First-principles data

| Crystal | Space group | Theory | Result | lab value |
|---|---|---|---|---|
| cementite (Fe3C) | Pnma | r²SCAN | lattice constant a 5.172 Å; lattice constant b 6.531 Å; lattice constant c 4.558 Å | a = 5.088, b = 6.751, c = 4.52 Å (cementite, ferromagnetic, powder, 300 K, Pnma setting, energy-dispersive synchrotron XRD, on the paper's own axes) |
| tetragonal palladium(II) selenide | P4_2/mbc, #135 | PBE | formation energy -0.33 eV/atom | - |
| C15 GdIr2 | - | PET-OMat (a learned potential that was trained on PBE), at its own relaxed structure and not DFT's | formation energy -0.78 eV/atom | formation enthalpy = -210 kJ/mol (powder, direct synthesis calorimetry) |
| gamma-copper iodide | F-43m, #216 | r2SCANh | bulk modulus 42 GPa | bulk modulus = 35.5 GPa |